Compound & Symmetry & Theory & Result & experiment \\
\hline
(01-18)-oriented Hf2CN surface & #166 & the study of adsorption in HSE06+D4 (starting from r2SCAN's structures) & ΔE_ads of H (HSE06-D4) -0.35 eV & - \\
Ti3Si2 & #127 & r2SCAN+rVV10 & equilibrium crystal shape (ECS) elongation 1; degree of flatness of the equilibrium particle shape 1.04; area fraction of the dominant facet family in the Wulff shape 48 %; ⟨γ⟩_Wulff 2.437 J/m^2; formation energy of a 5-nanometer particle -0.527 eV/atom; equilibrium morphology sphericity 0.96 & - \\
Ca16N8ClF7 & #2 & HSE06 hybrid DFT & calculated bandgap energy 3.1 eV & - \\
ScAl2Ge & #139 & r2SCAN, Reuss's bound at 300 K & Reuss bulk modulus KR at 300 K (r2SCAN) 86.5 GPa & - \\
MgPtIn & Pnma & r2SCAN meta-GGA & mass density 9.59 g/cc; formation energy with respect to competing phases 38 meV/atom; cohesive energy of the solid 3.92 eV/atom; DOS at the Fermi level 0.33 per eV per atom & - \\
Rh5Ge2Si & #55 & r2SCAN meta-GGA & average vacancy-set energy 0.99 eV & - \\
Hg24Zn7RhSe32 & #121 & r2SCAN+rVV10 & mass density 7.54 g/cc; formation energy with respect to competing phases 51 meV/atom; cohesive energy of the solid 2.24 eV/atom; DOS at the Fermi level 0.01 per eV per atom & - \\
cubic KTaO3 & - & r2SCAN meta-GGA & ΔEf -2.9 eV/atom & formation enthalpy = -1408 kJ/mol (perovskite, powder, calorimetry) \\
Na2Pb2S3 & #164 & HSE06 with spin-orbit coupling & Eg,dir − Eg (HSE06+SOC) 0.00 eV & - \\
(20-1)-oriented Pd8Ga2Te surface & #12 & RPBE & hydrogen adsorption energy calculated with the RPBE functional -0.32 eV; sulfur adsorption energy calculated with the RPBE functional -1.089 eV; RPBE adsorption energy difference E_ads(H) − E_ads(S) 0.77 eV & - \\
Ra5Nb4O15 & #164 & r2SCAN meta-GGA & ΔEf -3.1 eV/atom & - \\
Ti6Ga2N & #164 & r2SCAN meta-GGA & mass density 5.50 g/cc; formation energy with respect to competing phases 27 meV/atom; cohesive energy of the solid 5.07 eV/atom; DOS at the Fermi level 0.40 per eV per atom & - \\